[r2SCAN] MgCdSSe [Pmm2, orthorhombic]: shear modulus (Hill average) = 17.60 GPa, Young's modulus (Hill average) = 47.76 GPa, Poisson's ratio (Hill average) = 0.357, longitudinal speed of sound in a polycrystal = 4.444 km/s, transverse speed of sound in a polycrystal = 2.096 km/s
[r2SCAN] CaMgAuAl [Cmc2₁, orthorhombic]: density of states within about 0.2 eV of the Fermi level = 0.404 states/eV per atom
[r2SCAN] TiIrGe [P-6m2], +1.5% uniaxial strain along [0001] (remark: without LO-TO splitting): highest zone-center phonon = 261 cm⁻¹
[HSE06] infinite-layer SrCuO₂ [P4/mmm, tetragonal], [110] axis strained uniaxially by +1.2%: calculated band gap = 0.00 eV; vs experimental value: SrCuO2 (Cmcm): optical gap 1.42 eV (roughly, for light polarised along the Cu–O chains, at 300 K, by optical absorption and photoreflectance, on a single crystal)
[r2SCAN] TaTiZn4 [Pmmm]: density of states within about 0.2 eV of the Fermi level = 0.546 states/eV per atom, Drude plasma energy (mean over directions) = 3.249 eV, resistivity times mean free path, ρλ (mean over directions) = 17.24 10⁻¹⁶ Ω m²
[LDA] NaIrTe2 [P63/mmc], -1.5% biaxial strain in the (0001) plane: calculated band gap = 0.35 eV
[r2SCAN] LuZnAsO [P4/nmm, tetragonal]: electron effective mass = 0.28 electron masses
[PBEsol] Cs₂MgH₄ [I4/mmm, tetragonal], +1.6% strain along [100], no Poisson relaxation: calculated smallest direct gap = 3.081 eV
[r2SCAN] La₂PtGa [P4/mmm, tetragonal]: mean Fermi velocity = 4.209 10⁵ m/s, Drude plasma energy (mean over directions) = 3.876 eV, Drude plasma energy (in the basal plane) = 4.003 eV, Drude plasma energy (along c) = 3.609 eV, resistivity times mean free path, ρλ (mean over directions) = 17.72 10⁻¹⁶ Ω m², resistivity times mean free path, ρλ (in the basal plane) = 17.06 10⁻¹⁶ Ω m²
[PBEsol] CdSiN₂ [I4̄2d, tetragonal], under biaxial strain of -2.4% in the (001) plane (remark: without LO-TO splitting): highest zone-center phonon = 913 cm⁻¹
[vdW-DF] Ta₂Hf₅ [I4/mmm, tetragonal]: formation energy = 0.10 eV per atom
[PBEsol] CaPt₃Cu₂ [P6/mmm, hexagonal]: lowest optical phonon at the zone centre (negative if imaginary) = 45.95 cm⁻¹
[PBEsol] SrGaPO [P3m1, trigonal]: elastic Debye temperature = 371.9 K
[HSE06] Pb₆SiO₈ [F4̄3m, cubic]: density = 7.630 g/cm³, mean distance to the nearest neighbour = 1.995 Å, lattice constant a = 10.68 Å, mean distance from the Pb site to its 2 nearest neighbours = 2.166 Å
[rVV10] YFI₂ [P6₃/mmc, hexagonal], under biaxial strain of +3% in the (112̄0) plane (remark: without LO-TO splitting): highest zone-center phonon = 280 cm⁻¹
[HSE06] LaPtNi [Imma, orthorhombic] (remark: doubtful: it includes the strain energy of another functional's geometry): formation energy = -0.78 eV per atom